## In2SnS4 (C2/m)
HSE06 results
complexity factor of the holes in HSE06: 6.2
hole mass in HSE06, in the lightest direction: 0.20 mₑ
hole mass in HSE06, in the heaviest direction: 6.62 mₑ
least vertical distance from the holes' band to the next, near its edge, in HSE06: 1.40 eV
assured complexity factor of the holes in HSE06: 3.9
assured density-of-states mass of the holes in HSE06: 0.92 mₑ

## Pd2La2O5 (P42/m)
HSE06 results
volume: 14.0 Å³/atom
experiment: volume = 14.05 Å³/atom (diffraction)

## CaAu6 (C2/c), (20-1) surface
r2SCAN results
surface energy: 0.91 J/m2

## YAl3N4 (Cm)
r2SCAN+rVV10 results
bulk modulus: 170 GPa

## ordered Ta0.2Nb0.8C (Immm)
a learned potential results
height above the crystal of the lowest other structure that a search finds, as a learned potential, and not DFT, relaxes both: 0.0 meV per atom

## Nb7BaO9 (P4/mmm)
r2SCAN results
elongation of the equilibrium shape: 1
flatness of the equilibrium shape: 1.36
share of the equilibrium shape on its main form of face: 52 %
mean surface energy of the equilibrium shape: 1.38 J/m²
formation energy of a 5 nm particle: -2.354 eV per atom

## CdI2-type ZrSe2 (0001) surface
band alignment in G0W0 (on r2SCAN's bands) results
ionisation energy by G0W0 at the most stable face: 6.56 eV
electron affinity by G0W0: 5.34 eV
experiment: ZrSe2 (P-3m1): ionisation energy = 6.12 eV (single crystal, (001) face, photoemission), electron affinity = 5.02 eV ((001) face, photoemission threshold minus known band gap)

## BaCa2Ti2O7 (I4/mmm)
HSE06 results
calculated band gap: 3.28 eV

## In7Te10 (R32)
HSE06 results
calculated least direct gap: 1.73 eV

## BiCdNa (101) surface (Pnma)
r2SCAN+rVV10 results
work function: 3.40 eV

## ZnMgRb2F6 (Fm-3m)
r2SCAN results
bulk modulus: 80 GPa

## SnMg2GeN4 (Pmn21)
HSE06 results
calculated band gap: 2.76 eV